DFT results

When GeBrF5 in C2/c is calculated with r²SCAN+rVV10, the calculated density is 3.68 g/cm3, the formation energy with respect to competing phases is 58 meV per atom and the atomization energy per atom is 3.39 eV atom⁻¹. We ran r2SCAN on LaB2C6 in Amm2 and found that its magnetization M is 0.00 μB per atom. When disodium disilicate (Na2Si2O5) in R32 is calculated with r2SCAN, the magnetization M is 0.00 μB per atom. We ran r²SCAN+rVV10 on SrB2H6 in R3m and found that its magnetization M is 0.00 μB per atom. We ran r2SCAN on NiRhZn2 in Fm-3m and found that its magnetization M is 0.00 μB per atom. When cubic dicalcium germanide is calculated with r2SCAN, the cell volume per atom is 30.7 Å³ per atom. Experiment gives Ca2Ge (P63mc) a volume of 31.39 Å³/atom (diffraction). We ran r2SCAN on Si12O23 in P1 and found that its cell volume per atom is 14.6 Å³ per atom. When MoSb4 in P4/mcc is calculated with r²SCAN+rVV10, the computed band gap is 0.00 eV. When ErSc3O6 in Cc is calculated with PBEsol, the static dielectric constant ε0 is 16.3. When LiBa4B3N6 in R3m is calculated with r2SCAN, the heat of formation is -1.19 eV atom⁻¹. When Nb6GaTe(211) surface in Pm-3 is calculated with PBEsol, the work function φ is 3.85 eV. When Ga(NH3)F2 in P1 is calculated with r²SCAN+D4, the cell volume per atom is 10.9 Å³ per atom. We ran HSE06 on scandium sesquiselenide (Sc2Se3) in Fddd and found that its heat of formation is -1.94 eV atom⁻¹. When antifluorite sodium monosulfide is calculated with r²SCAN, Reuss's bound at 300 K, the Reuss bulk modulus KR at 300 K (r2SCAN) is 28 GPa. When it is measured, the bulk modulus is 49.4 GPa (antifluorite). When TaBr2F2 in Cmmm is calculated with r²SCAN+rVV10, the heat of formation is -2.16 eV atom⁻¹. When Sr2PtH6 in Fm-3m is calculated with PBEsol, the resistivity of a square wire of width 8 nm at 300 K is 139.4 μΩ-cm. We ran r²SCAN+rVV10 on BiCdO2I in I4mm and found that its cell volume per atom is 20.4 Å³ per atom. When scandium disilicide (ScSi2) in P6/mmm is calculated with r2SCAN, the calculated density is 3.33 g/cm3, the formation energy with respect to competing phases is 209 meV per atom, the atomization energy per atom is 4.82 eV atom⁻¹ and the density of states at the Fermi energy is 0.60 per eV per atom. When cubic zirconium trialuminide is calculated with r²SCAN, for the best-conducting or the mean polarisation, the lowest plasmon energy for the most conductive or the average polarisation is 16.36 eV. When Chevrel-type CdMo6Se8 is calculated with r2SCAN, the hyperbolic bandwidth is 0.00 eV, the metric chroma (C*) is 5, the L* value is 72, the colour coordinate a* is -2, the colour coordinate b* is 5 and the lowest principal plasma energy is 1.30 eV. We ran r²SCAN+rVV10 on Au2BrF in Cmm2 and found that its static dielectric constant ε0 is 7.5. When HoMo6Se8 in R-3 is calculated with r²SCAN+rVV10, the majority-minus-minority spin polarisation of the current is 0.0 %, the RMS Fermi velocity vF,rms is 1.67 10⁵ m/s, the smallest principal value of the plasma frequency tensor is 0.91 eV, the electron mean free path–resistivity product λρ_0 is 50.0 10⁻¹⁶ Ω m², the ρλ along the best axis is 24.7 10⁻¹⁶ Ω m² and the (ρλ)_max (worst axis) is 102.3 10⁻¹⁶ Ω m². When YMg2In in P4/mmm is calculated with r2SCAN, the electrical resistivity at 300 K is 15.7 μΩ-cm. We ran r²SCAN+rVV10 on CrSeI in P42/mmc and found that its max. atomic moment is 2.97 μ_B, its saturation magnetisation μ_0M_s is 0.45 T and its ferromagnetic stabilization energy relative to the lowest competing magnetic order is 9 meV per magnetic atom.